Simulation summary

B1 aluminum phosphide was studied in rSCAN, where its volume equals 15.9 Å³/atom.
tetragonal V-Ru-Co-Cd compound VRuCoCd (P4mm) was studied in mBEEF, where its formation energy equals -0.05 eV/atom.
Within PBEsol, orthorhombic titanium molybdenum silicide (Ti3MoSi4) (Pmmm) (+3% biaxial strain in the (001) plane, other dimensions held) is found to have a density of states within about 0.2 eV of the Fermi level of 0.657 states/eV per atom, an energy relative to the unstrained cell of 22.79 meV/atom and a mean in-plane stress, positive in tension of 8.327 GPa.
chalcopyrite lithium gallium telluride (I-42d) was studied in GLLB-SC, where its calculated band gap equals 2.76 eV. Experimentally, LiGaTe2 (I-42d) has a band gap of 2.41 eV.
tetragonal Mn-Co-Al compound MnCo2Al3 (P4/mmm) was studied in MACE-MPA-0 (machine-learned potential), where its formation energy equals -0.50 eV/atom.
Within HSE06+D3(BJ), triclinic C8H7BrO2 (P-1) (-1% biaxial strain in the (001) plane) is found to have a calculated smallest direct gap of 3.345 eV.
Within r2SCAN, rhombohedral Sr-Mg-Pt-Sn compound SrMgPt4Sn2 (R-3m) is found to have a density of 11.62 g/cm³, a mean distance to the nearest neighbour of 2.716 Å, a lattice constant a of 4.508 Å, a lattice constant c of 27.53 Å and a mean distance from the Pt site to its first shell of neighbours of 2.867 Å.
Within PET-MAD-S 1.6 (machine-learned potential), Au3In (Pmmn) (+2.25% shear strain between [010] and [100]) is found to have an energy relative to the unstrained cell of 0.699 meV/atom and a shear stress of 0.516 GPa.
rutile SnO2 (P42/mnm) (-1.5% biaxial strain in the (100) plane) was studied in r2SCAN+rVV10, where its hole mass (harmonic mean over directions) equals 1.488 m_e, its energy relative to the unstrained cell equals 4.776 meV/atom and its mean in-plane stress, positive in tension equals -4.249 GPa.
tetragonal Nb-Ir-Ga compound Nb5IrGa2 (I4/mmm) was studied in r2SCAN+SOC, where its volume equals 16.7 Å³/atom.
Within SOGGA11, trigonal Hg3 S4 Se2 Zn3 (P3m1) (-0.75% uniaxial strain along [11-20]) is found to have a calculated smallest direct gap of 0.696 eV.
Within r2SCAN, Ca2LiPt4Ge3 (P-4m2) is found to have a density of 9.846 g/cm³, a mean distance to the nearest neighbour of 2.612 Å, a lattice constant a of 4.175 Å and a mean distance from the Li site to its 4 nearest neighbours of 2.521 Å.
tetragonal lead mercury sulfide (PbHgS2) (P4/mmm) (on the lattice of PbCdS2) was studied in LDA, where its calculated band gap equals 0.00 eV.
Hf2Ti2NbN5 (R-3m) (+2.4% biaxial strain in the (0001) plane) was studied in HISS, where its density of states within about 0.2 eV of the Fermi level equals 0.246 states/eV per atom, its energy relative to the unstrained cell equals 18.84 meV/atom and its mean in-plane stress, positive in tension equals 11.75 GPa.
Pb3Hg2S5 (I4/mmm) was studied in PBEsol, where its formation energy equals -0.35 eV/atom.
orthorhombic scandium silver hafnium selenide (ScAgHfSe4) (Imma) was studied in HSE06, where its calculated band gap equals 1.12 eV.
tetragonal potassium sodium selenide (KNaSe) (P4/nmm) was studied in r2SCAN, where its formation energy equals -1.31 eV/atom.
BeTe (F-43m) was studied in r2SCAN, where its volume equals 22.6 Å³/atom.
rhombohedral cesium hexafluorobromate (R-3m) (+3% uniaxial strain along [0001]) was studied in r2SCAN (remark: doubtful), where its mean electron effective mass equals 1.88 m_e.
tetragonal Hg1 K2 Si1 Te4 (P42/mcm) (P-42m order with 0% unlike pairs) was studied in r2SCAN+rVV10 (remark: doubtful: it includes the strain energy of another functional's geometry), where its formation energy equals -0.57 eV/atom.
monoclinic Na-Cd-Zn-Sn compound Na4CdZnSn2 (C2/m) was studied in MACE-MPA-0 (machine-learned potential), where its bulk modulus equals 23 GPa.
hexagonal thallium iridium sulfide (TlIrS2) (P63/mmc) was studied in SCAN, where its density of states within about 0.2 eV of the Fermi level equals 0.180 states/eV per atom.
Within SevenNet-l3i5+D3(BJ) (machine-learned potential), Ba3Mg2Cu2Bi4 (P-3m1) is found to have a shear modulus (Hill average) of 16.34 GPa, a Young's modulus (Hill average) of 43.53 GPa, an elastic constant C11 of 70.56 GPa, an elastic constant C12 of 38.65 GPa, an elastic constant C13 of 30.75 GPa and an elastic constant C33 of 53.91 GPa.
Cu2GaAlSe4 (Aem2) (+3.6% biaxial strain in the (001) plane, other dimensions held) was studied in r2SCAN, where its energy relative to the unstrained cell equals 23.19 meV/atom and its mean in-plane stress, positive in tension equals 4.381 GPa.